Compound, Space group, Case, Functional, Calculated bandgap [eV], observed
SnHfO4, "Cmmm, No. 65", at 7.5 GPa, GGA-PBE, 2.67, -
MoW3, "C2/m, No. 12", R-3m order, SCAN, 0.00, -
CdCl2 (cadmium chloride), "P42/nmc, No. 137", -, PBE0, 4.84, "CdCl2 (phase not stated): band gap 6.7 eV (35 K, approximate, onset of interband transition above exciton peak, reflectance)"
Nb2VTaO10, "Cm, No. 8", at 10 GPa, HSE06 hybrid DFT, 2.78, -
In5AlP6, P-4m2, at 6 GPa, HSE06@PBE, 2.05, -
AlGaN2, "P3m1, No. 156", -1% biaxial strain in the (11-20) plane, GW (G0W0@PBE), 4.39, -
1T-tin diselenide, -, +2% uniaxial strain along [1-100], HSE06@PBE, 0.79, "unstrained SnSe2 (1T layered hexagonal (trigonal), P-3m1): band gap 1.21 eV (77.6 K, scanning tunneling spectroscopy)"
wurtzite copper(I) iodide, -, -, GW (G0W0@PBEsol), 2.01, CuI (F-43m): band gap 2.95 eV (298 K)
HfTiCN, "P3m1, No. 156", -, GGA-PBEsol, 0.00, -
TiSiC2, "R3m, No. 160", +0.8% uniaxial strain along [0001], HSE06+D3(BJ), 2.03, -
Mo2V2O11, "R-3m, No. 166", -0.5% uniaxial strain along [0001], DFT-LDA, 0.62, -
MoWS2Se2, P-6m2, "+1.5% biaxial strain in the (0001) plane, other dimensions held", PBE0@PBE, 1.76, "MoWS2Se2 (alloy, P63/mmc): optical gap 1.74 eV (nanostructure, UV-Vis absorbance)"
rock salt barium oxide, "Fm-3m, No. 225", -, HSE06@PBE, 3.52, band gap 4.2 eV (single crystal)
ScN, Fm-3m, +1% uniaxial strain along [111], rSCAN, 0.20, unstrained ScN (Fm-3m): band gap 0.9 eV
orthorhombic dicalcium silicide, "Pnma, No. 62", -3% uniaxial strain along [010], GW (G0W0@PBE), 0.78, unstrained Ca2Si (Pnma): band gap 0.9 eV (298 K)
SnRe3C, "Pm-3m, No. 221", -, optB86b-vdW, 0.00, -
Pb2Ga3S2, "R-3m, No. 166", -, SCAN, 0.00, -
Ga3P2As, "Imm2, No. 44", +2.4% uniaxial strain along [001], r2SCAN meta-GGA, 1.63, -
scheelite-type strontium molybdate, -, +3% shear strain between [001] and [110], HSEsol, 5.14, -
SiGe5N8, Pm, -0.8% biaxial strain in the (001) plane, PBE+D3, 2.65, -
TlInSe2, I4/mcm, -, GW (G0W0@PBE), 0.94, "band gap 1.18 eV (300 K, optical absorption edge)"
Rb2PdI6 (rubidium hexaiodopalladate), "Fm-3m, No. 225", -, B3LYP, 0.81, -
Zn3HgS2Te2, "P3m1, No. 156", -3% biaxial strain in the (0001) plane, DFT-LDA, 0.00, -
Hg3SSeTe, "P3m1, No. 156", -, RPBE, 0.00, -
GeSi3O8, P3m1, -, GGA-PBE, 4.77, -
NbTaSrLi2O7, "P4/nmm, No. 129", -, HSE06@PBE, 3.56, -
cotunnite hafnium oxide, -, at 3 GPa, GGA-PBEsol, 3.26, HfO2 (phase not stated) at ambient pressure: band gap 6.0 eV
BiSbSeTe2, -, freestanding sheet, HSE06 hybrid DFT, 1.35, -
HfSi3C4, "P3m1, No. 156", at 5 GPa, GGA-PBEsol, 0.88, -
W2SeTe3, "P3m1, No. 156", -0.8% biaxial strain in the (0001) plane, GW (G0W0@LDA), 0.96, -
cubic lanthanum aluminate, -, -, GW (G0W0@PBE), 4.70, LaAlO3 (phase not stated): band gap 5.8 eV
SnZrPb2O6, "Pmm2, No. 25", -1% biaxial strain in the (001) plane, HSE06@PBE, 3.48, -